Computed values

r2SCAN predicts that Ga3P2As (Imm2) has an isotropic shear modulus μ (Hill approximation) of 53.84 GPa, a modulus of elasticity (Hill average) of 133.0 GPa, a νH of 0.235, an empirically estimated Vickers hardness of 8.130 GPa and a polycrystalline longitudinal sound velocity of 5.839 km s⁻¹.
PET-OMAD-S (machine-learned potential) gives Na3In3SeS5 (P31m) (pressurized to 1 GPa) an atomic volume of 21.0 Å^3/atom.
PET-OMAD-S (machine-learned potential) gives KBaSeCl (P4/mmm) a lowest Γ-point phonon frequency excluding acoustic modes (imaginary reported as negative) of 58.86 cm⁻¹, a mean phonon thermal conductivity κph at a temperature of 300 K of 2.692 W/m·K, a κph(300 K) perpendicular to the c axis of 2.962 W/m·K, a lattice contribution to the c-axis thermal conductivity at 300 K of 2.152 W/m·K and a mean κ_lat of the monoisotopic crystal at T = 300 K of 2.714 W/m·K.
HSEsol predicts that PdAu4Sn intermetallic (P-1) has a calculated electronic band gap of 0.00 eV.
PBEsol predicts that Al2CO (P-4m2) has a formation energy from the elements of -1.27 eV per atom.
PBEsol predicts that KLa2NbO6 (potassium lanthanum niobium oxide) (C2/m) (+3% biaxial strain parallel to (010)) (remark: without LO-TO splitting) has a highest-frequency Γ mode without LO–TO splitting of 762 cm⁻¹.
rSCAN predicts that SrCuBiS3 (strontium copper bismuth sulfide) (Cmcm) (remark: doubtful: it includes the strain energy of another functional's geometry) has a formation energy from the elements of -1.06 eV per atom.
r2SCAN predicts that MgBiSe2Br (C2/m) (remark: without LO-TO splitting) has a highest-frequency Γ mode without LO–TO splitting of 273 cm⁻¹.
r2SCAN+D3(BJ) predicts that PdPtSn2S8 (palladium platinum tin sulfide) (P-1) has an effective mass of electrons of 0.59 m₀.
r2SCAN gives Ag4Zn2Al intermetallic (Cmmm) an atomic volume of 16.9 Å^3/atom.
rVV10 gives SnGeSb2S5 (R3m) a bulk modulus of 37 GPa.
PET-OMat-S (machine-learned potential) gives Sn2Ge2STe3 (R3m) (+3% biaxial strain parallel to (0001)) an atomic volume of 29.5 Å^3/atom.
r2SCAN0 predicts that Bi2O2Se (I4/mmm) has a calculated direct band gap of 3.087 eV.
r2SCANh predicts that Al2NP (P3m1) (pressurized to 2.5 GPa) has a calculated direct band gap of 0.497 eV.
TASK predicts that Na2Ga2O2SSe (Pm) (-1% biaxial strain parallel to (001)) has a calculated direct band gap of 4.354 eV.
r2SCAN predicts that Zn3AsBr3 (Pm) has an atomic volume of 27.5 Å^3/atom.
HSE06 gives Ni2HfGe2 (nickel hafnium germanide) (I4/mmm) a calculated electronic band gap of 0.00 eV.
PBEsol predicts that CsKS (cesium potassium sulfide) (P42/mmc) has a bulk modulus of 18 GPa.
r2SCAN predicts that ZrAuRh intermetallic (I4mm) has a formation energy from the elements of -0.73 eV per atom.
WC predicts that ordered PbGe0.75Sn0.25 (Cm) (remark: doubtful: it includes the strain energy of another functional's geometry) has a formation energy from the elements of 0.25 eV per atom.
PBEsol+D3 predicts that ordered In0.5Ga0.5P (Cmmm) (pressurized to 3 GPa) has a calculated electronic band gap of 1.03 eV. Experimentally, In0.5Ga0.5P (alloy, F-43m) at ambient pressure has a band gap of 1.98 eV.
r2SCAN+D3(BJ) gives YBiO2I2 (P4mm) (remark: without LO-TO splitting) a highest-frequency Γ mode without LO–TO splitting of 478 cm⁻¹.
PBEsol gives SrTlO6I (P312) (remark: without LO-TO splitting) a highest-frequency Γ mode without LO–TO splitting of 671 cm⁻¹.
PBEsol gives TiRu2Sb (titanium ruthenium antimonide) (P4/mmm) an elastic Debye temperature θD of 394.1 K.
PBEsol predicts that Ti3Ru intermetallic (Cmcm) has a lowest Γ-point phonon frequency excluding acoustic modes (imaginary reported as negative) of 123.8 cm⁻¹, an electron-phonon coupling constant λ of 0.528 and an electron mean free path at 300 K of 3.461 nm.
BEEF-vdW predicts that ordered Sn0.1Ge0.3Si0.6 (Imm2) has a bulk modulus of 72 GPa.
HSEsol predicts that VWN2 (vanadium tungsten nitride) (P-62m) has a calculated electronic band gap of 0.00 eV.
HSEsol+SOC gives AgHg2GaTe4 (silver mercury gallium telluride) (I-42m) a calculated direct band gap of 0.188 eV.
GLLB-SC predicts that vacancy-ordered layered perovskite Cs3Bi2Br9 ((0001)-plane biaxial strain: +3%, cell clamped out of plane) has a calculated electronic band gap of 4.40 eV. As measured, unstrained Cs3Bi2Br9 (P-3m1) has an optical gap of 2.84 eV (spectroscopic ellipsometry).
PET-OMat-S (machine-learned potential) gives B4NP2Sb (P3m1) (remark: without LO-TO splitting) a highest-frequency Γ mode without LO–TO splitting of 882 cm⁻¹.
PBEsol predicts that Cd3Al3Sb3SO2 (Cm) has a D(E) averaged from about 0.4 eV below to about 0.4 eV above EF of 0.151 states/eV per atom.
MACE-MPA-0 (machine-learned potential) gives AuPt2Zn (I-4m2) a lowest Γ-point phonon frequency excluding acoustic modes (imaginary reported as negative) of 70.72 cm⁻¹.